| Crystal | Space group | Case | Method | Result | observed |
|---|---|---|---|---|---|
| B1 yttrium antimonide | - | - | BLYP | V/N 31 Å3/atom | volume = 29.28 Å³/atom (diffraction) |
| mercury(I) fluoride | I4/mmm | - | rVV10 | lattice parameter a 3.697 angstrom; c lattice constant 11.124 angstrom | a = 3.66, c = 10.9 Å (diffraction) |
| pyrite-type manganese ditelluride | Pa3̄ | - | vdW-DF3-opt2 | formation energy per atom -0.1 eV atom⁻¹ | formation enthalpy = -30 kcal/mol (298 K) |
| vacancy-ordered double perovskite Rb2SnBr6 | Fm-3m | on the r2SCAN+rVV10 structure | DD-RSH-CAM with spin-orbit coupling | calculated smallest direct band-gap energy E_g,dir 3.58 eV | - |
| manganese bismuth telluride | R3̄m | - | vdW-DF-cx | site-resolved spin magnetic moment of Mn 4.21 μB | ordered moment = 4.04 μB (for Mn, 10 K, neutron powder diffraction) |
| KV₄O₁₀ | Cmcm | - | PBE+U | formation energy per atom -2.4 eV atom⁻¹ | - |
| BaGa₂Ge₂O₈ | P2₁/c | - | r²SCAN | cohesive energy E_coh 5.15 eV atom⁻¹ | - |
| A15 Cr₃Ga | Pm3̄n | - | r2SCAN0 | site-resolved spin magnetic moment of Cr 3.59 μB | - |